formula & space group & case & experiment & functional & remark & result \\
\hline
Rb2CaH2Cl2 & P4/mmm & - & - & LDA & - & calculated VBM–CBM gap 3.38 eV \\
PbNbCSn & P3m1, no. 156 & - & - & SCAN & - & calculated VBM–CBM gap 0.00 eV \\
ordered Ge0.5Si0.5C & P-4m2, no. 115 & - & - & PBE & - & calculated min. direct gap 1.861 eV \\
Zr3Ta2Si3 & P63/mcm, no. 193 & - & - & MACE-MPA-0 (machine-learned potential) & - & formation enthalpy -0.78 eV per atom \\
ordered InP0.5As0.5 & P-4m2, no. 115 & - & - & PBEsol & - & calculated min. direct gap 0.185 eV \\
Fe2Co2PtNi & Amm2, no. 38 & under biaxial strain of +1.2% in the (010) plane & - & PBEsol & - & cell parameter a 3.555 Å; unit-cell parameter b 3.592 Å; cell parameter along the c axis 10.97 Å; crystal density 11.46 g cm⁻³; avg. NN distance rNN 2.520 Å; minimum distance from Fe to its nearest neighbors 2.510 Å \\
PbHf2SiO8 & P2, no. 3 & - & - & CHGNet 0.3.0 (machine-learned potential) & - & softest optical mode frequency at q = 0 (negative if unstable) 78.74 cm⁻¹ \\
2H-copper(I) aluminate & - & - & CuAlO2 (R-3m): bulk modulus 200 GPa (high-pressure X-ray diffraction) & MACE-MPA-0 (machine-learned potential) & - & K0 168 GPa \\
Pb2Zr2Se3Te3 & Amm2, no. 38 & - & - & PBEsol & - & formation enthalpy -0.67 eV per atom \\
Bi4AsO4I & C2/m, no. 12 & +1.5% uniaxial deformation along [001] & - & r2SCAN & - & strain energy 1.107 meV atom⁻¹; longitudinal stress in uniaxial tension (+) or compression (−) 1.131 GPa \\
MoZrS4 & Cmmm, no. 65 & - & - & r2SCAN & - & atomic volume 21.0 A^3/atom \\
NaLiY2Te4 & Cm & - & - & r2SCAN & - & atomic volume 30.2 A^3/atom \\
In2GaAs3 & P63mc, no. 186 & under biaxial strain of +1% in the (0001) plane & - & LDA & - & strain energy 2.111 meV atom⁻¹; avg. in-plane stress (+ = tension) 1.285 GPa \\
fluorite titanium(IV) oxide & Fm-3m, no. 225 & - & TiO2 (rutile, P42/mnm): shear modulus 108.1 GPa, Young's modulus 283 GPa (ceramic) & PBE & - & GH 83.53 GPa; VRH Young's modulus 225.6 GPa; second-order elastic constant C11 595.1 GPa; second-order elastic constant C12 78.83 GPa; second-order elastic constant C44 29.71 GPa \\
Sc2Se3 (scandium sesquiselenide) & R-3m, no. 166 & - & - & LDA & without LO-TO splitting & ω_max(Γ) 299 cm⁻¹ \\
ScIn2GaO6 & R3, no. 146 & - & - & GW (G₀W₀@PBE) & - & calculated VBM–CBM gap 3.44 eV \\
Pb2Si6C7Ge & P3m1, no. 156 & under biaxial strain of -1.2% in the (0001) plane & - & rVV10 & - & electronic DOS in a window of about ±0.4 eV centered on the Fermi energy 0.137 states/eV per atom \\
wurtzite gallium mononitride & - & +1.5% [11-20] uniaxial strain, lateral dimensions fixed & - & PBEsol & - & avg. NN distance rNN 1.953 Å; minimum distance from N to its nearest neighbors 1.953 Å; maximum first-shell N–neighbour separation r_max 1.959 Å \\
ordered PdSe0.75S1.25 & R3, no. 146 & under biaxial strain of +3% in the (10-10) plane & - & PET-OMat-S (machine-learned potential) & - & atomic volume 19.2 A^3/atom \\
zinc-blende cadmium(II) telluride & - & -4.5% uniaxial deformation along [111] & - & LDA & - & strain energy 10.91 meV atom⁻¹; longitudinal stress in uniaxial tension (+) or compression (−) -2.215 GPa \\
PtCu2Al & C2/m, no. 12 & - & - & PBE & - & minimum distance from Al to its nearest neighbors 2.599 Å; maximum first-shell Al–neighbour separation r_max 2.837 Å \\
LiPt2Sn & P63/mmc & +1.5% biaxial strain in the (0001) plane, other dimensions held & - & PBE & - & strain energy 6.943 meV atom⁻¹; avg. in-plane stress (+ = tension) 4.029 GPa \\
RbBe2BO3F2 & R32, no. 155 & -1% uniaxial deformation along [0001] & - & LDA & - & electron effective mass m* 0.54 m_e \\
TiVC2 & R-3m, no. 166 & - & - & PBE & - & electronic DOS in a window of about ±0.2 eV centered on the Fermi energy 0.425 states/eV per atom; mean Fermi velocity ⟨vF⟩ 4.022 10⁵ m/s \\